First-principles data

Crystal & Space group & Case & Theory & Remark & Result & measured \\
\hline
Ba$_5$Nb$_2$O$_{10}$ (barium niobium oxide) & Cmc2$_1$, #36 & (110)-oriented surface & r2SCAN & - & surface energy 0.76 J/m² & - \\
Ta$_2$MoIr intermetallic & Fm-3m, #225 & (110)-oriented surface & r2SCAN & - & workfunction 4.73 eV & - \\
GdGa$_3$ intermetallic & P6$_3$/mmc, #194 & - & r2SCAN & - & volume 19.5 Å3/atom & - \\
NdSmS$_3$ (neodymium samarium sulfide) & Pnma, #62 & - & HSE06 & 4f moments left out & net spin moment 0.00 Bohr magnetons per atom & - \\
Fe5B2 & C2/c & (111) surface, slab: large & RPBE & - & E$_{ads}$(H) from RPBE -0.70 eV; RPBE adsorption energy of CH$_3$ 0.04 eV; RPBE adsorption energy of H relative to that of CH$_3$ -0.74 eV & - \\
Li$_{16}$MnFe$_8$B$_7$O$_{32}$ & C2, #5 & - & HSE06 & the magnetic order is undecided & net spin moment 0.09 Bohr magnetons per atom & - \\
SrPdTeO$_6$ & P312, #149 & - & r2SCAN & - & K$_0$ 105 GPa & - \\
Zn$_{18}$NiW$_{17}$N$_{36}$ (zinc nickel tungsten nitride) & P3m1, #156 & - & r2SCAN & - & formation enthalpy -0.35 eV/atom & - \\
beta-FeP$_4$ & C2/c, #15 & oxygen interstitial (O$_\text{i}$) & the study of a defect (r²SCAN, against HSE06's band edges) & - & mid-gap defect formation energy in the most favourable chemical-potential limit 1.61 eV; formation energy of the interstitial with the Fermi level at midgap, referenced to the pure element -1.37 eV & - \\
AgTaO$_3$ (silver tantalum oxide) & R-3c, #167 & - & evGW0 & - & computed bandgap 3.96 eV & - \\
MnRh$_3$ intermetallic & Pm-3m, #221 & - & r²SCAN+rVV10 & - & volume 13.6 Å3/atom & - \\
WRu$_5$ intermetallic & P-62m, #189 & (10-13)-oriented surface & r2SCAN & - & surface energy 3.19 J/m² & - \\
Li$_3$Rh$_2$Ga intermetallic & P-3m1, #164 & - & r2SCAN & - & net spin moment 0.00 Bohr magnetons per atom & - \\
Ba2MgAl7 & P-4m2 & - & r²SCAN+rVV10 & - & shear modulus 40 GPa; Young's modulus of elasticity 95 GPa & - \\
HfNbNi$_6$ intermetallic & Pmm2, #25 & - & r2SCAN & - & net spin moment 0.00 Bohr magnetons per atom & - \\
GdCoGa2 & Cmmm & (131) surface & r2SCAN & - & workfunction 3.93 eV & - \\
B2 AuZn & Pm-3m & compare: structure & RPBE & - & GGA-RPBE atomic volume 16.70 Å3/atom; RPBE formation energy -0.211 eV/atom & volume = 16.23 Å³/atom (diffraction), formation enthalpy = -46.1 kJ/mol (298 K) \\
Zr5N2 & C2/c & (112) surface & r2SCAN & - & workfunction 3.75 eV & - \\
Mg$_2$Rh$_3$Si (magnesium rhodium silicide) & Cmmm, #65 & (010)-oriented surface & RPA, on RPBE's structures & - & CO adsorption energy (RPA) -1.65 eV & - \\
SrCoRuO$_5$ (strontium cobalt ruthenium oxide) & C2/c, #15 & - & HSE06 (on a learned potential's structures, which DFT didn't relax again where its forces were small, with any size correction from that potential's own relaxations, and in HSE06's lattice) & - & O vacancy migration barrier for 3D diffusion (HSE06) 1.45 eV & - \\
Y4PtTe & P21/m & - & HSE06 & - & computed bandgap 0.00 eV & - \\
Sr$_3$SbBO$_3$ & P6$_3$/mmc, #194 & - & an estimate of Eu²⁺'s light (r²SCAN+U ΔSCF and a learned potential's force constants) & - & estimated ΔE$_{Stokes}$(Eu²⁺) 0.22 eV; estimated Eu²⁺ emission bandwidth at 300 K 189 meV & - \\
Mg$_2$Zn$_3$SeS$_4$(118) surface & I-4m2, #119 & - & r²SCAN+rVV10 & - & surface energy 0.74 J/m² & - \\
LiMg2Ag2 & I4/mmm & (107) surface & r2SCAN & - & surface energy 0.84 J/m² & - \\
Be$_2$Sn$_2$AsP$_3$ & C2, #5 & - & r2SCAN & - & formation enthalpy -0.28 eV/atom & - \\
RuSi$_2$ (ruthenium silicide) & Cmce, #64 & lithium interstitial (Li$_\text{i}$) & r2SCAN & may include the filling of a band & E$_{bind}$ (single Li interstitial) -1.26 eV; voltage on addition of one Li atom -1.26 V & - \\
SrTeO$_4$ & Pbcn, #60 & - & DD-r²SCANH with spin-orbit coupling & - & computed bandgap 6.12 eV & - \\
Ti$_4$C$_3$N & R-3m, #166 & - & r2SCAN & - & K$_0$ 271 GPa & - \\
Ag$_2$InGaS$_4$ (silver indium gallium sulfide) & I-4, #82 & - & DD-r²SCANH with spin-orbit coupling & - & computed bandgap 2.15 eV & - \\
fcc Tb(100) surface & - & - & r2SCAN & - & workfunction 2.67 eV & Tb (hcp, P63/mmc): work function = 3.09 eV (photoelectric) \\
ZrOsBe$_4$ intermetallic & F-43m, #216 & - & r2SCAN & - & K$_0$ 185 GPa & - \\
Ba24RhSn7O40 & I-4 & - & r2SCAN & - & volume 19.1 Å3/atom & - \\